Q: What does revTPSS give for rhombohedral GeBi2Te4 in R-3m?
A: The calculated widest gap near the Fermi level is 0.719 eV and the calculated gap between filled and empty levels is 0.719 eV.
Experiment gives it a band gap of 0.19 eV (trigonal).

Q: What does PBEsol give for monoclinic Co2Ag2Cu in C2/m?
A: The lowest optical phonon at the zone centre (negative if imaginary) is 104.8 cm⁻¹.

Q: What does HSEsol give for a neutral Br vacancy (site 2 of 2) in Cu2HgBr3I in Cm (35-atom cell)?
A: The calculated widest gap near the Fermi level is 1.331 eV, the calculated gap between filled and empty levels is 0.286 eV, the net spin moment of the cell is 1 μB and the largest spin moment on one atom is 0.176 μB.

Task: estimate the HSE12s result for neutral lanthanum on the barium site (LaBa) in rhombohedral Ba2LaRuO6 in R-3 (30-atom simulation cell) (remark: not the ground state).
Answer: calculated gap between filled and empty levels 0.455 eV, net spin moment of the cell 8 μB and largest spin moment on one atom 1.993 μB

Q: What does mBEEF give for cubic Pd2AgSb(110) surface in Fm-3m (film thickness 9.1 Å) (remark: doubtful: it includes the strain energy of another functional's geometry)?
A: The surface energy is 0.68 J/m².

Q: What does PBEsol give for a substitutional silver impurity at the indium site (AgIn) in tetragonal Rh2InSi in P4/mmm (substituted fraction x = 1/8)?
A: The density of states within about 0.4 eV of the Fermi level is 0.313 states/eV per atom.

Task: estimate the PET-OMAD-S (machine-learned potential) result for orthorhombic TaPt(001) surface in Pmma (film thickness 9.9 Å).
Answer: surface energy 2.45 J/m²

Task: estimate the r2SCAN+rVV10 result for a substitutional arsenic impurity at the gallium site (As_Ga) in hexagonal V2GaC in P63/mmc (substituted fraction x = 1/8).
Answer: substitution energy 0.13 eV

Q: What does r2SCAN+SOC give for cubic Ta3Ru in Pm-3n?
A: The density of states within about 0.4 eV of the Fermi level is 0.595 states/eV per atom.

Q: What does PET-OMat-S (machine-learned potential) give for Nb5Fe in C2/m?
A: The shear modulus (Hill average) is 35.99 GPa, the Young's modulus (Hill average) is 101.2 GPa, the highest zone-centre vibration of the computed cell is 234.1 cm⁻¹, the Poisson's ratio (Hill average) is 0.406, the longitudinal speed of sound in a polycrystal is 5.197 km/s and the transverse speed of sound in a polycrystal is 2.067 km/s.

Q: What does r2SCAN+D4 give for tetragonal GaAl4N5 in I4/m?
A: The volume is 8.4 Å³ per atom.

Task: estimate the GAM result for neutral indium on the yttrium site (InY) (site 2 of 2) in monoclinic YIn3 in C2/m (36-atom simulation cell).
Answer: density of states within about 0.4 eV of the Fermi level 0.427 states/eV per atom

Task: estimate the r2SCAN result for a neutral Bi interstitial in CsMnBiCl6 in P312 (27-atom cell, from the pure elements) (remark: doubtful: it includes the strain energy of another functional's geometry).
Answer: formation energy 1.76 eV

Task: estimate the GAM result for Ge substituting for Sb in FrMnSb in P4/nmm (1 in 8).
Answer: calculated widest gap near the Fermi level 0.283 eV and calculated gap between filled and empty levels 0.000 eV

Q: What does PBEsol give for tetragonal HoRu2Si2 in I4/mmm?
A: The volume is 16.3 Å³ per atom.
Experimentally, it has a volume of 16.37 Å³/atom (diffraction).

Q: What does N12 give for a substitutional iridium impurity at the magnesium site (IrMg) in güggenite (MgCu2O3) (substituted fraction x = 1/8)?
A: The largest spin moment on one atom is 0.001 μB.

Task: estimate the PET-MAD-S 1.6 (machine-learned potential) result for monoclinic OsRu2Pd4 in C2/m.
Answer: bulk modulus 215 GPa

Q: What does PBEsol give for the (010) surface of HfZr3Nb in P-1 (14.0 Å film)?
A: The surface energy is 1.72 J/m².

Task: estimate the PET-OMat-S+D3(BJ) (machine-learned potential) result for orthorhombic PtGeS(010) surface in Pca21 (film thickness 11.8 Å).
Answer: surface energy 1.83 J/m²

Q: What does r2SCAN+D3(BJ) give for a sheet of monoclinic MgPbBr4 in P2/m (2 ML)?
A: The electron effective mass is 0.39 electron masses.

Q: What does HSE06 give for tetragonal La2AgCu3Al4 in P-4m2?
A: The density of states within about 0.4 eV of the Fermi level is 0.514 states/eV per atom.

Task: estimate the r2SCAN result for the (100) surface of IrAu2Zn5 in I4/mmm (10.0 Å film) (remark: doubtful: the cells may differ in a second way, such as a distortion that only some of them made, so their differences needn't come from the stated change).
Answer: work function 4.60 eV

Q: What does PBEsol give for tetragonal Ti4CoZn3 in P4/mmm?
A: The density of states within about 0.4 eV of the Fermi level is 0.912 states/eV per atom.

Q: What does r2SCAN give for Ge substituting for Ga in Ti4GaC2S in P-6m2 (1 in 4)?
A: The lattice constant a is 3.137 Å, the lattice constant c is 12.21 Å, the mean distance from the doped site to its 12 nearest neighbours is 2.969 Å and the change in volume per atom is -0.362 %.